Simulation summary

HSE06 hybrid DFT gives Zr substituting for Hf (next to 12 Al, 1 Hf and 3 Ti) in Hf3TiAl8 (R3m) (1 in 12) a ΔE_sub of -0.33 eV.

HSEsol gives the (110) surface of MgInBi (F-43m) (5.0 Å film) a calculated smallest valence-to-conduction band gap at the same k-point of 0.535 eV.

PET-OMat-S (machine-learned potential) gives VMn2As (Fm-3m, #225) a shear modulus (VRH average) of 87.16 GPa, a Young's modulus E in the Hill approximation of 231.9 GPa, a C11 of 360.1 GPa, a C12 of 161.4 GPa, a C44 of 79.88 GPa and a polycrystalline Poisson's ratio ν (Hill average) of 0.330.

MACE-MPA-0 (machine-learned potential) gives an Ag_Pt center (next to 1 Al, 7 Pt and 4 Zn) in Pt5Zn2Al (Pbam, #55) (1-in-20 replacement) a ΔE_sub of 0.61 eV.

PET-OMat-S (machine-learned potential) gives a Fe_Ti center (site 1 of 2) in HfTi2NbN4 (P4mm, #99) (1-in-8 replacement) a ΔE_sub of 3.45 eV.

HSE06 hybrid DFT gives the (010) surface of Tl2HfSe3 (P21/m) (7.9 Å film) an ionization potential of 5.81 eV.

HSE06 hybrid DFT gives MnRhCoGa (F-43m) a magnetization M of 1.27 μ_B/atom. Experimentally, MnRhCoGa (alloy, Fm-3m) has a saturation moment per atom of 0.8475 μB (5 K, SQUID magnetometry).

WC predicts that ordered Ta5Ge2.5Si0.5 (I422, #97) has an average DOS within approximately ±0.4 eV of the Fermi level of 0.401 states/eV per atom.

MACE-MPA-0 (machine-learned potential) gives Ag substituting for Pt (10-fold site) in CaPt4Ga6 (P-6m2) (1 in 12) a ΔE_sub of 1.57 eV.

DFT (PBEsol) predicts that the (101) surface of EuFe2Si2 (I4/mmm) (3.6 Å film) has a workfunction of 4.75 eV.

r2SCAN meta-GGA gives a (010) film of AgOF (about 10 Å thick (on the ordered crystal's own axes), with Au for the outermost Ag) an ionization potential of 6.19 eV.

DFT (PBEsol) gives a Ti_V center in beta-BaV2P4O14 (1-in-4 replacement) a net magnetic moment of the simulation cell (spin only) of 7 μB and a max. atomic spin moment ms of 1.765 μB.

HSE06 hybrid DFT predicts that ordered Cu2NiSi0.5Ge0.5O5 (Cm, #8) has a magnetization M of 0.44 μ_B/atom.

HSE06 hybrid DFT gives the (10-10) surface of Zn3S2Te (P63mc) (3.4 Å film) a calculated smallest valence-to-conduction band gap at the same k-point of 2.036 eV.

r2SCAN meta-GGA gives a neutral H interstitial in HfNi6Si4 (P-6m2) (33-atom cell) an average DOS within approximately ±0.4 eV of the Fermi level of 0.430 states/eV per atom.

r2SCAN meta-GGA gives Cs2K2CdP2 (R-3m) a bulk modulus B of 16 GPa.